First-principles data

At the PBEsol level, GaSc₄N₅ (space group I4/m, no. 87) shows a V/N of 10.9 Å3/atom.

When Ti2S (Pnnm) is measured, the volume is 14.72 Å³/atom (diffraction). At the r²SCAN level, Ti₂S (space group P6₃/mmc, no. 194) shows a V/N of 16.1 Å3/atom.

At the MS-PBEl level, BaCdAu2Ga (space group I-4m2) shows a formation enthalpy of -0.55 eV atom⁻¹.

According to PBEsol, Mo₄TaHf (space group Cmmm, no. 65) (remark: without LO-TO splitting) has a highest phonon wavenumber at q = 0 (without LO–TO splitting) of 272 cm^-1.

At the LDA level, Cs2TlInCl4 (space group P2/m) shows a V/N of 33.6 Å3/atom.

At the optPBE-vdW level, hexagonal WC (space group P6̄m2, no. 187) (ε_[0001] = +2.4%, uniaxial) shows a density of electronic states g(E) within roughly 0.2 eV on either side of the Fermi level of 0.134 states/eV per atom, a total energy per atom referenced to zero strain of 15.55 meV/atom and a stress along the uniaxial loading direction (positive for tension) of 19.31 GPa.

According to PBEsol, TaAu₃Se₂Te₂ (space group Cmm2, no. 35) (remark: doubtful) has an average ε_∞ of 9.653 and an orientationally averaged refractive index in the long-wavelength limit of 3.107.

According to r²SCAN, AuBa₂O₃ (space group Immm, no. 71) has a lowest Γ-point phonon frequency excluding acoustic modes (imaginary reported as negative) of 82.19 cm^-1.

According to MACE-MPA-0 (machine-learned potential), CoTi₂ (space group I4/mcm, no. 140) has a formation enthalpy of -0.28 eV atom⁻¹.

At the PBEsol level, ScLaNa₂SeS₃ (space group Pm, no. 6) (biaxial ε_∥ = +2%, (010) plane) (remark: without LO-TO splitting) shows a highest phonon wavenumber at q = 0 (without LO–TO splitting) of 268 cm^-1.

At the BEEF-vdW level, RuO₄ (space group C2/c, no. 15) (external pressure of 3 GPa) shows a V/N of 15.1 Å3/atom.

At the HISS level, ZnGa2S2Te2 (space group C2) shows a Debye temperature from elastic wave velocities of 263.6 K.

According to r²SCAN, Au₄Rb₄Se₂TeS (space group Imm2, no. 44) (external pressure of 4 GPa) (remark: without LO-TO splitting) has a highest phonon wavenumber at q = 0 (without LO–TO splitting) of 344 cm^-1.

According to PET-OMat-S (machine-learned potential), GaInP₂O₈ (space group C2, no. 5) has a polycrystalline shear modulus in the Voigt-Reuss-Hill approximation of 18.06 GPa, an E_VRH of 38.93 GPa, a Poisson's ratio ν_H in the Hill approximation of 0.078, a longitudinal sound velocity v_l (polycrystalline) of 3.482 km/s, a polycrystalline shear wave velocity of 2.356 km/s and a Debye temperature from elastic wave velocities of 304.1 K.

According to r²SCAN, CaIrSn (space group P4/nmm) has a lowest Γ-point phonon frequency excluding acoustic modes (imaginary reported as negative) of 87.19 cm^-1.

At the LDA level, SnPtS2Se2 (space group P-6m2) shows a lowest Γ-point phonon frequency excluding acoustic modes (imaginary reported as negative) of 29.02 cm^-1.

At the MACE-MPA-0 (machine-learned potential) level, Ga₄HgAs₄S (space group R3m, no. 160) shows a V/N of 24.4 Å3/atom.

According to r2SCAN+rVV10+SOC, PbSiTe₃ (space group P3̄1m, no. 162) has a density of electronic states g(E) within roughly 0.4 eV on either side of the Fermi level of 0.467 states/eV per atom.

At the evGW0@PBEsol level, Hf₂BiNaO₆ (space group Imm2, no. 44) (ε_[001] = -1%, uniaxial) shows a theoretical minimum direct energy gap of 4.596 eV.

At the LDA level, KSbO₂ (space group C2/c, no. 15) shows a theoretical minimum direct energy gap of 1.745 eV.

According to MACE-MPA-0 (machine-learned potential), Ti₂In₂O₇ (space group C2/m, no. 12) (biaxial ε_∥ = -1%, (001) plane) (remark: without LO-TO splitting) has a highest phonon wavenumber at q = 0 (without LO–TO splitting) of 823 cm^-1.

At the PBEsol level, Pt₆YB₂ (space group P6/mmm, no. 191) (remark: without LO-TO splitting) shows a highest phonon wavenumber at q = 0 (without LO–TO splitting) of 651 cm^-1.

At the GFN1-xTB (tight binding) level, AgCu₈ (space group I4/mmm, no. 139) shows a V/N of 14.5 Å3/atom.

According to HSE06, CdAg₂GeS₃Se (space group Cm, no. 8) has a theoretical minimum direct energy gap of 1.416 eV.

At the OFR2 level, Rb3KH4 (space group Cmmm) (remark: doubtful) shows a hole eff. mass (directional harmonic avg.) of 0.994 m_0.

According to r2SCAN+D3(BJ)-ATM, Y3Sc2InN6 (space group C2/m) (remark: doubtful) has an average ε_∞ of 8.669 and an orientationally averaged refractive index in the long-wavelength limit of 2.944.

At the r²SCAN level, stannite Cu2ZnSiTe4 (space group I-42m) (remark: without LO-TO splitting) shows a highest phonon wavenumber at q = 0 (without LO–TO splitting) of 347 cm^-1.

According to TASK, Al₄InAs₃P₂ (space group Imm2, no. 44) has a theoretical minimum direct energy gap of 2.145 eV.

At the HSE06 level, CrZnF₆ (space group R3̄, no. 148) (uniaxial strain ∥ [0001]: +2.4%, transverse dimensions constant) shows a lowest Γ-point phonon frequency excluding acoustic modes (imaginary reported as negative) of 84.44 cm^-1.

According to BEEF-vdW, CaC4Se4 (space group I41/amd) has a V/N of 28.5 Å3/atom.

At the r²SCAN level, In₂Zn₂FePdTi₂ (space group P4̄m2, no. 115) (remark: doubtful) shows a density of electronic states g(E) within roughly 0.2 eV on either side of the Fermi level of 0.339 states/eV per atom, a spin polarisation in the vicinity of the Fermi level of -26.52 % and a highest spin moment of any atom of 2.538 Bohr magnetons.

According to PBEsol, CaB₂HfO₆ (space group R3̄c, no. 167) (biaxial ε_∥ = -1.2%, (0001) plane) has a total energy per atom referenced to zero strain of 2.549 meV/atom and an average in-plane stress (tensile positive) of -3.039 GPa.